rhombohedral In2Te (R-3m, No. 166), at a pressure of 6 GPa
functional: r2SCAN
calculated band gap: 0.00 eV

NaInS2 (P3m1)
functional: r2SCAN
calculated band gap: 2.37 eV
measured: NaInS2 (R-3m): band gap 2.3 eV

TeO3 (R-3c), -0.8% biaxial strain in the (10-10) plane
functional: rMS-RPBEl
calculated band gap: 1.48 eV
measured: unstrained TeO3 (VF3-type rhombohedral (phase I, beta-TeO3), R-3c): band gap 3.25 eV (powder)

rhombohedral Co3IrZr2 (R-3m, No. 166)
functional: r2SCAN+rVV10
calculated band gap: 0.00 eV

rhombohedral AuZn (R-3m, No. 166), SL with (m, n) = (2, 2)
functional: HSE06
calculated band gap: 0.00 eV
measured: AuZn (CsCl type, Pm-3m): band gap 0 eV (a metal, no gap)

orthorhombic ordered Mg0.5Zn0.5Se (Pmma, No. 51)
functional: DD-r2SCANH
calculated band gap: 3.15 eV

BeMg3Te4 (Cm)
functional: WC
calculated band gap: 2.21 eV

orthorhombic BaMgS2 (Pnma, No. 62)
functional: HSE06
calculated band gap: 3.39 eV

ZrTi2Ru (P4/mmm)
functional: HISS
calculated band gap: 0.00 eV

CrHfAs2 (P-3m1), -1% biaxial strain in the (0001) plane
functional: HSE06
calculated band gap: 0.00 eV

tetragonal AgPtW (P4/nmm, No. 129), (001) plane strained biaxially by +1.2%
functional: PBEsol
calculated band gap: 0.00 eV

monoclinic Al2As2GaInSb2 (Pm, No. 6), (010) plane strained biaxially by -0.75%
functional: LDA
remark: doubtful: the gap is so narrow that the bands may be crossed or inverted
calculated band gap: 0.06 eV

Ti2PdN (P63/mmc)
functional: HISS
calculated band gap: 0.00 eV

cubic AlHfIrRu (F-43m, No. 216), uniaxial [111] strain of +2%
functional: PBEsol
calculated band gap: 0.00 eV

tetragonal K2MgSnTe4 (I-42m, No. 121)
functional: SCAN
calculated band gap: 1.29 eV

δ′-dititanium nitride, (100) plane strained biaxially by -3%
functional: PBEsol+DMFT
calculated band gap: 0.00 eV

Li4RaSb2 (R-3m), +1% biaxial strain in the (0001) plane, other dimensions held
functional: r2SCAN
calculated band gap: 0.94 eV

tetragonal Al4CuNi5 (P4/mmm, No. 123)
functional: HSE06
calculated band gap: 0.00 eV

cubic AlPdRhZn (F-43m, No. 216)
functional: HSE06
calculated band gap: 0.00 eV

tetragonal Cl2CuK (I-42d, No. 122), (001) plane strained biaxially by +1.5%
functional: DD-RSH-CAM
calculated band gap: 5.23 eV

orthorhombic Al3As3BSb (Amm2, No. 38)
functional: HSE06
calculated band gap: 1.48 eV

triclinic Be4Br6ClI (P1, No. 1)
functional: HSE06+D3
calculated band gap: 6.16 eV

ullmannite-type BiIrSe
functional: DD-PBE0+SOC
calculated band gap: 0.61 eV

trigonal Hf2O (P-3m1, No. 164)
functional: r2SCAN+SOC
calculated band gap: 0.00 eV